Simulation summary

Crystal  Symmetry  Case  experiment  Functional  Remark  Result
ZrAg₂Rb₂Se₄  C222, No. 21  at 1 GPa  -  DFT-HSE06  -  average volume per atom 29.7 A^3/atom
AuCoBa₄  C2/m, No. 12  -  -  DFT-r2SCAN  -  average volume per atom 45.5 A^3/atom
Mg2La2Sb2P  I4/mmm  -  -  DFT-PBEsol  -  elastic constant C33 120.1 GPa; elastic constant C44 23.60 GPa; polycrystalline Poisson's ratio ν (Hill average) 0.243; speed of sound (longitudinal, polycrystalline) 4.459 km/s; aggregate shear-wave velocity VS 2.599 km/s; elastic-constant Debye temperature TD 285.8 K
TlSrO₆Cl  P312, No. 149  -  -  MACE-MPA-0 (machine-learned potential)  -  formation energy per atom -0.58 eV/atom
FeHfBC  P4/nmm, No. 129  +4.5% biaxial strain in the (001) plane, other dimensions held  -  OFR2  not the ground state  density of states within about 0.2 eV of the Fermi energy 0.325 states/eV per atom; spin polarisation in the vicinity of the Fermi level -43.04 %; maximum local spin moment 1.506 μB
InMnNb₂  P4/mmm, No. 123  -1% biaxial strain in the (001) plane  -  DFT-PBEsol  -  average volume per atom 16.4 A^3/atom
MnSr₂Br₆  R3̄, No. 148  -  -  rev-vdW-DF2  -  total magnetic moment per atom 0.56 μB per atom
WScN₃  Pmc2₁, No. 26  -  -  PET-MAD-S 1.6 (machine-learned potential)  -  Voigt–Reuss–Hill shear modulus 66.45 GPa; VRH-averaged elastic modulus E 176.3 GPa; polycrystalline Poisson's ratio ν (Hill average) 0.327; speed of sound (longitudinal, polycrystalline) 5.826 km/s; aggregate shear-wave velocity VS 2.956 km/s; elastic-constant Debye temperature TD 432.9 K
SnGaFe₄Os₂  Amm2, No. 38  -  -  rVV10  -  density of states within about 0.2 eV of the Fermi energy 0.997 states/eV per atom; spin polarisation in the vicinity of the Fermi level -15.00 %; maximum local spin moment 2.138 μB
BiIn₂Se  Fd3̄m, No. 227  -  -  DFT-PBEsol  -  average volume per atom 27.1 A^3/atom
MnCo3Pt2Ni2  P-4m2  -  -  DFT-r2SCAN  -  density of states within about 0.2 eV of the Fermi energy 0.574 states/eV per atom; spin polarisation in the vicinity of the Fermi level -51.36 %; maximum local spin moment 3.772 μB
CoPd  R-3m  at 10 GPa  CoPd (alloy, Fm-3m) at ambient pressure: ordered moment 2 μB (for Co, neutron diffuse scattering)  DFT-r2SCAN  -  density of states within about 0.2 eV of the Fermi energy 0.977 states/eV per atom; average electron speed at the Fermi level 3.957 10⁵ m/s; spin polarisation in the vicinity of the Fermi level -74.84 %; maximum local spin moment 2.055 μB
SnCoAu₂  Fm3̄m, No. 225  -  -  DFT-r2SCAN  not the ground state; doubtful  ΔE relative to P4/mmm -29.56 meV per atom
Hf₂SnSrO₆  R3, No. 146  -  -  evGW0@r²SCAN  -  calculated E_gap 4.68 eV
SnAuZr₆  Pm3̄, No. 200  -  -  DFT-r2SCAN  -  average volume per atom 21.5 A^3/atom
WSrF₆  P312, No. 149  -  -  PET-MAD-S 1.6 (machine-learned potential)  -  average volume per atom 17.0 A^3/atom
CaRhAs  P213  -  -  SCAN+rVV10  -  density of states within about 0.4 eV of the Fermi energy 0.294 states/eV per atom
Fe2Pd3Ni3  Pmmm  -2% biaxial strain in the (001) plane  -  vdW-DF  -  calculated E_gap 0.00 eV
Al₂SeSCl₂  Pm, No. 6  +2.4% uniaxial strain along [010], other dimensions held  -  PET-OMAD-S+D3(BJ) (machine-learned potential)  -  total energy per atom referenced to zero strain 3.241 meV per atom; tension-positive uniaxial stress 1.794 GPa
Mo₆Ti₃Hf₅  Pm, No. 6  -  -  PET-OMat-S (machine-learned potential)  -  average volume per atom 17.9 A^3/atom
Zr2Co2Li  Immm  -1% uniaxial strain along [010]  -  MS2  -  calculated E_gap 0.00 eV
V₆ON₅  I4/mmm, No. 139  on the lattice of Nb6ON5  -  DFT-r2SCAN  -  total magnetic moment per atom 0.43 μB per atom
CoHf₂  I4/mcm, No. 140  -  -  SG4  -  average volume per atom 17.4 A^3/atom
Pt₂Ni₃Co₅  Amm2, No. 38  -  -  SevenNet-l3i5 (machine-learned potential)  without LO-TO splitting  top zone-centre optical mode 286 cm⁻¹